Crystal	Symmetry	Case	Functional	Remark	Result	experimental value
ZnO	No. 156	-	Tersoff (force field)	without LO-TO splitting	highest-frequency Γ mode without LO–TO splitting 662 cm⁻¹	ZnO (P63mc): highest zone-centre phonon 551.7 cm⁻¹ (single crystal, 10 K, inelastic neutron scattering)
SnCr2CoO6	No. 146	-	HSE06	-	average volume per atom 10.4 Å³/atom	-
CrTi2	No. 63	-1% (001) biaxial strain	SOGGA	-	electronic DOS in a window of about ±0.2 eV centered on the Fermi energy 1.379 states/eV per atom; E_strained − E_unstrained 1.398 meV per atom; avg. in-plane stress (+ = tension) -1.951 GPa	-
Cs2KAlF6	Fm-3m	on the lattice of Cs2KSbF6	PBEsol	-	theoretical direct gap E_g,dir 5.660 eV	-
GaInSeTe	No. 156	-1% (0001) biaxial strain	MACE-MPA-0+D3(BJ) (machine-learned potential)	-	average volume per atom 29.3 Å³/atom	-
Ga2Cd3	No. 164	-	r2SCAN	-	electronic DOS in a window of about ±0.2 eV centered on the Fermi energy 0.316 states/eV per atom; C11 61.98 GPa; C12 50.64 GPa; C13 36.74 GPa; C33 72.45 GPa; C44 -1.29 GPa	-
LiNi4Sb	No. 12	-	AM05	doubtful: it includes the strain energy of another functional's geometry	formation energy per atom -0.16 eV per atom	-
Sn2InAg	No. 123	+4.5% shear deformation between [100] and [001]	TM	doubtful	E_strained − E_unstrained 1.131 meV per atom	-
Ir2CuTa	Fm-3m	-	PET-OMat-S (machine-learned potential)	-	lowest optical phonon frequency at Γ (imaginary shown as negative) 145.9 cm⁻¹	-
AuAgLaMg	No. 160	-	HSE06	-	theoretical band gap 0.00 eV	-
TiYBr6	No. 146	-	r2SCAN	doubtful: the run may have ended in a false, metastable or unconverged electronic or spin state	theoretical band gap 0.00 eV	-
SrCd2Sn2	I4/mmm	-	MS-B86bl	doubtful: it includes the strain energy of another functional's geometry	formation energy per atom -0.35 eV per atom	-
La2Se2HF	No. 187	-	r2SCAN	-	relative permittivity ε_r (electronic contribution, averaged over directions) 6.463; mean long-wavelength refractive index 2.542; n_e − n_o 0.020	-
HfRb2Cl6	No. 164	-	PET-OMat-S (machine-learned potential)	-	formation energy per atom -2.17 eV per atom	-
ZnPt2Sc	No. 139	-	PBEsol	-	lowest optical phonon frequency at Γ (imaginary shown as negative) 102.8 cm⁻¹; phonon-limited basal-plane resistivity at room temperature 18.49 μΩ·cm; phonon resistivity ρ_ph parallel to c at room temperature 3.248 μΩ·cm; electron-phonon coupling strength λ 0.178; electronic mean free path ℓ at room temperature 18.49 nm	-
Zr2MoAu	P4/mmm	+0.75% shear strain between [100] and [001]	PET-MAD-S 1.6 (machine-learned potential)	-	lowest optical phonon frequency at Γ (imaginary shown as negative) 93.94 cm⁻¹	-
2H-WS2	No. 194	+1% (0001) biaxial strain	GFN1-xTB (tight binding)	doubtful: it relaxed to a cell whose proportions differ from the given one's by over 8%	E_strained − E_unstrained 2.490 meV per atom; avg. in-plane stress (+ = tension) 2.298 GPa	-
Co2NiZnN	P4/mmm	-	HSE06	-	average volume per atom 10.9 Å³/atom	-
LuCsS2	No. 166	-	HSE06	-	theoretical band gap 3.05 eV	-
cadmoselite (CdSe)	-	-	r2SCAN	doubtful: it includes the strain energy of another functional's geometry	relative energy vs. the sphalerite-type polymorph -0.020 meV per atom	-
Sr3BaS4	No. 123	-	r2SCAN	doubtful	electron band mass 0.44 m0	-
InTlRb2O4	No. 10	-	r2SCAN	-	lowest optical phonon frequency at Γ (imaginary shown as negative) 73.32 cm⁻¹; relative permittivity ε_r (electronic contribution, averaged over directions) 4.206; mean long-wavelength refractive index 2.051	-
TaAsO5	No. 129	under uniaxial strain of -3.6% in the [110] direction	PBEsol	without LO-TO splitting	highest-frequency Γ mode without LO–TO splitting 1005 cm⁻¹	-
Hg4SSe3	Cm	-	PBEsol	-	formation energy per atom -0.20 eV per atom	-